Computed values

Compound & Symmetry & System & Functional & Bulk modulus [GPa] & experiment \\
\hline
Pt2PdMg8 & C2/m & - & r²SCAN & 65 & - \\
TlSe-type InTlS2 & - & - & r²SCAN & 28 & - \\
Mn3WB4 & Pm & - & r²SCAN & 255 & - \\
InAsS4 & I-4 & - & r²SCAN & 19 & - \\
VZnP2S6 & C2 & - & r2SCAN+rVV10 & 37 & - \\
cubic K2CsSb & - & - & r2SCAN+rVV10 & 16 & - \\
VSr3O6 & P-1 & - & r²SCAN & 94 & - \\
SnAuCu & I4/mmm & - & GGA-PBEsol & 110 & - \\
zinc-blende GaSb & F-43m & - & r²SCAN & 53 & bulk modulus = 56.4 GPa (single crystal, 298 K, from single-crystal elastic constants) \\
ordered TlTe0.5S1.5 & Pnma & - & r2SCAN+rVV10 & 24 & - \\
Fe8Co2Ge & C2/m & - & r²SCAN & 169 & - \\
Hf7N8 & P-1 & - & r²SCAN & 250 & - \\
NbCa6O8 & Fm-3m & - & r²SCAN & 110 & - \\
Pt5Rh & C2/m & no spin & r²SCAN & 274 & - \\
TiGe & Pnma & - & GGA-PBEsol & 139 & - \\
YSc(PO4)2 & I-4m2 & - & r²SCAN & 157 & - \\
ordered Hf0.5Zr2.5N2 & R-3m & - & r²SCAN & 201 & - \\
ordered Cd0.8Zn0.2S & R3m & - & r2SCAN+rVV10 & 65 & - \\
Al5Mn & P-62m & - & r²SCAN & 78 & - \\
wurtzite MgSe & P6_3mc & - & r²SCAN & 50 & MgSe (Fm-3m): bulk modulus = 62.8 GPa (powder, energy-dispersive X-ray diffraction under pressure) \\
ordered Sn0.5Ge0.5O2 & P-42_1m & - & r²SCAN & 224 & - \\
Mo2Mg4O9 & C2/c & - & r2SCAN+U & 156 & - \\
perovskite MnLuO3 & - & - & r2SCAN+U & 182 & - \\
spinel Cr2MnO4 & - & - & r2SCAN+U & 187 & bulk modulus = 212 GPa (powder, 300 K, synchrotron XRD in helium-loaded diamond-anvil cell) \\
Ti2PbSrO6 & Amm2 & - & r2SCAN+U & 111 & - \\
ZnBaOS & Cmcm & - & r2SCAN+rVV10 & 71 & - \\
β-BeO2H2 & - & - & r2SCAN+rVV10 & 60 & - \\
Ca3Fe3As4O16 & P2_1/c & - & r2SCAN+U & 63 & - \\
orthoferrite FeYO3 & - & - & r2SCAN+U & 194 & - \\
Ca3BN3 & P4/mmm & - & r²SCAN & 88 & - \\
Rh5FeSc2B2 & P4/mbm & - & r²SCAN & 213 & - \\
Cr5B2P & I4/mcm & - & GGA-PBEsol & 290 & - \\